First-principles data

TaW7 in Immm by r2SCAN -> volume 16 Å³/atom
As2Ga2S3Te3 in R3m by HSE06 (remark: doubtful: the average over energy may be far from the value at the Fermi level itself, and can even change the other way) -> density of states within about 0.2 eV of the Fermi level 0.086 states/eV per atom
triclinic Fe2Si8As3P5 in P1, triclinic, P1 configuration, 58% heteroatomic pairs by PBEsol -> formation energy -0.3 eV/atom
ordered Sb2S1.5Se1.5, 2D sheet, biaxial strain ε∥ = +1% by SCAN -> hole mass (harmonic mean over directions) 0.378 m_e
orthorhombic PbTaNO2 in Imma, orthorhombic by PBEsol -> hole mass (harmonic mean over directions) 0.321 m_e
monoclinic PdNi4 in C2/m, monoclinic by WC -> net magnetic moment 0.6 μB/atom
orthorhombic MoO3 in Cmcm, orthorhombic, biaxially strained by -1.6% in the (100) plane by r2SCAN+rVV10 -> longest distance from O to its first shell of neighbours 1.917 Å, strain normal to the (100) plane 0.256 %
rhombohedral Li7NbO6 in R3, rhombohedral, biaxially strained by -1% in the (11-20) plane by r2SCAN -> lattice constant c 14.41 Å, density 3.127 g/cm³, mean distance to the nearest neighbour 1.903 Å, shortest distance from O to its first shell of neighbours 1.843 Å, longest distance from O to its first shell of neighbours 2.079 Å, strain normal to the (11-20) plane 0.838 %
UGe2 in Cmmm, +4.5% biaxial strain in the (100) plane by LDA -> net magnetic moment 0.6 μB/atom; vs expt.: unstrained UGe2 (Cmmm): saturation moment per atom = 0.47 μB (single crystal, 2 K, SQUID magnetometry)
monoclinic AuAg2In4 in C2/m, monoclinic by PBEsol -> bulk modulus 73 GPa
tetragonal MgRh4Al3 in I4/mmm, tetragonal by PET-MAD-S 1.6 (machine-learned potential) -> shear modulus (Hill average) 110.1 GPa, Young's modulus (Hill average) 271.4 GPa, highest zone-centre vibration of the computed cell 395.0 cm⁻¹, energy relative to the P4/mmm order 1.375 meV/atom, Poisson's ratio (Hill average) 0.232, longitudinal speed of sound in a polycrystal 6.303 km/s
monoclinic CsVAs2S7 in C2, monoclinic by PBEsol -> volume 27 Å³/atom
tetragonal Cs2MnBr4 in I4/mmm, tetragonal by PBEsol (remark: not the ground state) -> elastic constant C33 32.59 GPa, elastic constant C44 3.75 GPa, largest spin moment on one atom 4.492 μB, Poisson's ratio (Hill average) 0.320, longitudinal speed of sound in a polycrystal 2.533 km/s, transverse speed of sound in a polycrystal 1.304 km/s
Hf4Pd3Au in Pm by HSE06 -> formation energy -0.7 eV/atom
rhombohedral NaRhS2 in R-3m, rhombohedral by QSGW -> computed band gap 2.2 eV
hexagonal IrB in P-6m2, hexagonal by HSE06 -> density of states within about 0.2 eV of the Fermi level 0.288 states/eV per atom, mean Fermi velocity 5.217 10⁵ m/s
monoclinic Ni3AgSn3 in Cm, monoclinic by BEEF-vdW (remark: doubtful: it includes the strain energy of another functional's geometry) -> formation energy 0.0 eV/atom
rock-salt RbF, under uniaxial strain of +2% in the [110] direction, other dimensions fixed by PBEsol -> energy relative to the unstrained cell 1.259 meV/atom, uniaxial stress, positive in tension 0.883 GPa
tetragonal Y3CuO in P4/mbm, tetragonal by PBEsol -> formation energy -1.3 eV/atom
hexagonal KTaO2 in P6_3/mmc, hexagonal by PBEsol -> volume 12 Å³/atom
FeRh4ZnSn2 in P4/mmm by r2SCAN (remark: not the ground state) -> lowest optical phonon at the zone centre (negative if imaginary) 107.3 cm⁻¹
cubic Nb7Ru in Im-3m, cubic, uniaxial strain ε = +3% along [001] by MACE-MPA-0 (machine-learned potential) -> volume 18 Å³/atom
monoclinic Ni2Pd in P2/m, monoclinic by EAM (force field) -> volume 12 Å³/atom
monoclinic PbN3Br in P2_1/m, monoclinic by PBEsol (remark: without LO-TO splitting) -> highest zone-center phonon frequency 2152 cm-1
tetragonal Mn3Fe3PtCo in P4mm, tetragonal by PBEsol (remark: doubtful) -> net magnetic moment 0.7 μB/atom
La9Co2NiBi3 in P-3m1, +2.4% uniaxial strain along [1-100], other dimensions held by PBEsol (remark: doubtful: the cells may differ in a second way, such as a distortion that only some of them made, so their differences needn't come from the stated change) -> density of states within about 0.4 eV of the Fermi level 0.989 states/eV per atom
orthorhombic MnRhPd6 in Fmmm, orthorhombic, keeping the MnRhNi6 lattice by PBEsol (remark: doubtful) -> density of states within about 0.2 eV of the Fermi level 1.172 states/eV per atom
monoclinic C4O2Se4 in P2_1/c, monoclinic, +1.5% biaxial (010) strain at constant perpendicular cell length by HSE06+D3 -> computed smallest direct gap 3.566 eV, hole mass (harmonic mean over directions) 4.125 m_e, energy relative to the unstrained cell 0.525 meV/atom, mean in-plane stress, positive in tension 0.380 GPa
Mn2Pd8Ga in C2/m by BEEF-vdW (remark: not the ground state; doubtful: it includes the strain energy of another functional's geometry) -> formation energy -0.3 eV/atom
rhombohedral ordered Si0.125Ge0.875P2 in R-3, rhombohedral by PET-OMat-S (machine-learned potential) -> bulk modulus 64 GPa
tetragonal Cs4TaNb3N8 in P-4, tetragonal by r2SCAN -> volume 21 Å³/atom
YGaAl2N4 in C2/m by DD-PBE0 -> computed band gap 2.9 eV